We ran DFT (PBEsol) on W3Pd3Si2Ge in P-6 and found that its electronic density of states near the Fermi level (within about 0.4 eV) is 0.628 states/eV per atom and its ΔH_mix relative to WPdGe (P-62m) and WPdSi (P-62m) is -0.398 meV per atom.
When a substitutional Ge impurity at the Al site in C15 CaAl2 (1/16 substitution) is calculated with DFT (PBE), the electronic density of states near the Fermi level (within about 0.4 eV) is 0.473 states/eV per atom.
We ran SCAN on the (11-20) surface of K2PtSi2 in P-3m1 (11.5 Å film) (remark: doubtful: it includes the strain energy of another functional's geometry) and found that its surface energy σ is 0.2 J m⁻².
We ran MACE-MPA-0 (machine-learned potential) on wurtzite CdO in P6_3mc and found that its atomic volume is 17 Å³ per atom. Measurements on CdO (Fm-3m) find a volume of 12.94 Å³/atom (diffraction).
When a substitutional Al impurity at the Si site in Si4GeC3 in P-43m (1/16 substitution) is calculated with PBEsol+D3(BJ), the electronic density of states near the Fermi level (within about 0.4 eV) is 0.190 states/eV per atom.
We ran DFT-LDA on LaScTa2O8 in C2 and found that its arithmetic mean of the Voigt and Reuss shear moduli is 55.25 GPa, its Young's modulus (Voigt–Reuss–Hill average) is 149.0 GPa, its highest Γ-point phonon frequency of the simulation cell is 805.5 cm⁻¹, its νH is 0.349, its polycrystalline longitudinal elastic wave velocity vl is 5.501 km s⁻¹ and its polycrystalline shear wave velocity is 2.652 km s⁻¹.
When FeNiB(110) surface in Fmmm (7.1-Å-thick slab) is calculated with DFT (r2SCAN), the calculated energy band gap is 0.0 eV.
When a 2D sheet of MoReSe4 in Cm (1 monolayer) is calculated with PBE+D3(BJ), the workfunction is 4.3 eV.